Calculated properties

compound	space group	system	experiment	theory	remark	result
orthorhombic CH3Cl	Cmc21, no. 36	pressure: 3 GPa	-	HSE06+D3	-	computed smallest valence-to-conduction band gap at the same k-point 7.512 eV
orthorhombic PdPtMn2	Pmmm, no. 47	-	-	AM05	not the ground state	computed band-gap energy 0.0 eV
rhombohedral CuAgCl6	R-3, no. 148	-	-	GGA-PBEsol	-	volume 22 Å³/atom
monoclinic HgK2Cl4	C2/m, no. 12	-	-	MS1	doubtful	orientationally averaged effective hole mass (harmonic average) 1.928 m₀
rhombohedral Sn7S5Se2	R-3m, no. 166	-	-	PET-OMat-S (machine-learned potential)	-	elastic stiffness constant C44 41.16 GPa; Poisson's ratio νH in the Hill approximation 0.303; longitudinal wave speed cL in a polycrystal 4.010 km/s; polycrystalline shear wave velocity 2.130 km/s; elastic-constant Debye temperature TD 239.9 K
tetragonal ordered Ge0.875Si0.125	P-4m2, no. 115	under biaxial strain of -2.4% in the (001) plane, other dimensions fixed	-	GFN1-xTB (tight binding)	-	ΔE vs. the undeformed cell 14.86 meV atom⁻¹; mean in-plane normal stress in the tension-positive convention -4.307 GPa
orthorhombic ordered Hf0.5Zr0.5Ta0.5Nb0.5Sn	Aem2, no. 39	-	-	r²SCAN+SOC	-	formation energy from the elements -0.4 eV per atom
hexagonal AlZr2O	P63/mmc, no. 194	at the lattice parameters of Ti2AlO	-	HSE	-	N(E) within ~0.2 eV of EF 0.339 states/eV per atom; modulus of rigidity (Hill average) 144.6 GPa; Hill Young's modulus EH 380.6 GPa; elastic stiffness constant C11 476.2 GPa; elastic stiffness constant C12 228.4 GPa; elastic stiffness constant C13 301.9 GPa
MgZn3Te4	P-4m2	-	-	vdW-DF-cx	-	elastic stiffness constant C13 36.65 GPa; elastic stiffness constant C33 58.37 GPa; elastic stiffness constant C44 19.53 GPa; Poisson's ratio νH in the Hill approximation 0.337; longitudinal wave speed cL in a polycrystal 3.624 km/s; polycrystalline shear wave velocity 1.795 km/s
trigonal ordered Mg0.25Cd0.5Hg0.25Se	P3m1, no. 156	-	-	r²SCAN	-	incompressibility 51 GPa
orthorhombic MnB4	Immm, no. 71	magnetic configuration: parallel	-	BEEF-vdW	-	computed band-gap energy 0.0 eV
orthorhombic Ni2Fe2Co3	Imm2, no. 44	pressure: 15 GPa	-	PET-OMat-S (machine-learned potential)	-	volume 10 Å³/atom
hexagonal Fe3GeTe2	P63/mmc, no. 194	-	saturation moment per atom = 0.7391 μB (2 K, vibrating-sample magnetometry)	rVV10	-	net magnetic moment μ 1.0 μ_B/atom
orthorhombic Ru3Nb2Ti3	Cmmm, no. 65	+1.5% shear deformation between [010] and [100]	-	v2-sregTM	-	N(E) within ~0.2 eV of EF 0.732 states/eV per atom
trigonal Ni7PdGe4	P-3m1, no. 164	-	-	optB88-vdW	doubtful: it includes the strain energy of another functional's geometry	formation energy from the elements -0.2 eV per atom
orthorhombic TiCu2MgTe4	Amm2, no. 38	-	-	GGA-PBEsol	-	total-energy difference E − E(ordered I-42m) 49.85 meV atom⁻¹
orthorhombic LuCl3	Pmmn, no. 59	-	-	r²SCAN+D3(BJ)	-	median photon energy hν for optical transitions 9.364 eV
AlBNSb	P3m1	-	-	revTPSS	-	N(E) within ~0.4 eV of EF 0.157 states/eV per atom
hexagonal BiLiCa	P63/mmc, no. 194	-	-	rMS-RPBEl	doubtful: the gap is so narrow that the bands may be inverted	orientationally averaged effective hole mass (harmonic average) 0.077 m₀
orthorhombic PbH3BrClF	Pnma, no. 62	at the lattice parameters of SnH3BrClF	-	vdW-DF-cx	-	orientationally averaged effective hole mass (harmonic average) 2.869 m₀
orthorhombic B7N3P3As	Imm2, no. 44	pressure: 8 GPa	-	HSE	-	volume 9 Å³/atom
Hf3TiC2Se2	P-3m1	on the lattice of Hf3TiC2S2	-	r²SCAN	-	average distance from each atom to its closest neighbor 2.333 angstrom; mean bond length between the Se site and its 6 nearest neighbours 2.650 angstrom
rhombohedral Sn2Os3Nb2	R3m, no. 160	-	-	r²SCAN	doubtful: the gap is so narrow that the bands may be inverted	CBM effective mass 0.31 m₀
Cu3Fe2Co	Pm	at 4 GPa	-	r²SCAN	-	N(E) within ~0.2 eV of EF 0.525 states/eV per atom; spin polarization near EF -43.85 %; highest spin magnetic moment among all atomic sites 2.740 μB